{"formula": "fergusonite NbSmO4", "xc": "HSE", "remark": "4f levels left out", "calculated band gap Eg [eV]": 5.2, "experimental value": "band gap = 4.95 eV (monoclinic fergusonite, powder, UV-vis diffuse reflectance)"}
{"formula": "ordered MgSe0.5S0.5", "sg": "P63/mmc, No. 194", "xc": "r²SCAN", "formation energy from the elements [eV/atom]": -1.6}
{"formula": "NaSrTeF", "sg": "P4/nmm", "xc": "r²SCAN", "magnetic moment [μB per atom]": 0.0}
{"formula": "Sc5Ge4", "sg": "Pnma, No. 62", "case": "(101) face", "xc": "r²SCAN", "E_vac − EF [eV]": 4.1}
{"formula": "HfCeO4", "sg": "Fd-3m, No. 227", "xc": "HSE", "calculated smallest valence-to-conduction band separation at the same k-point [eV]": 3.24}
{"formula": "ReW7Mg23CuO48", "sg": "P1, No. 1", "xc": "r2SCANh", "magnetic moment [μB per atom]": 0.0}
{"formula": "ordered Ge0.5Si0.5", "sg": "P-6m2, No. 187", "xc": "HSE", "calculated band gap Eg [eV]": 0.7, "experimental value": "Ge0.5Si0.5 (alloy, amorphous): optical gap = 1.45 eV (film, hydrogenated a-Si,Ge:H, about 50 at.% Ge, glow discharge, Tauc plot)"}
{"formula": "ordered Hf0.5Zr0.5O2", "sg": "C2/m, No. 12", "xc": "r²SCAN", "B0 [GPa]": 177}
{"formula": "HgSnSe", "sg": "Cmme", "xc": "r2SCAN+rVV10", "B0 [GPa]": 33}
{"formula": "ZnBa2S3", "sg": "Pnma, No. 62", "case": "(101) face", "xc": "r²SCAN", "surface energy per unit area [J/m^2]": 0.6}
{"formula": "La5Ge3", "sg": "P63/mcm", "xc": "r²SCAN", "volumetric mass density [g/cc]": 6.17, "energy relative to competing phases [meV per atom]": 39, "atomization energy per atom [eV/atom]": 4.72, "N(EF) [per eV per atom]": 0.68}
{"formula": "orthorhombic antiperovskite Ba3GeO", "xc": "GGA-PBEsol", "volumetric mass density [g/cc]": 5.58, "energy relative to competing phases [meV per atom]": -30}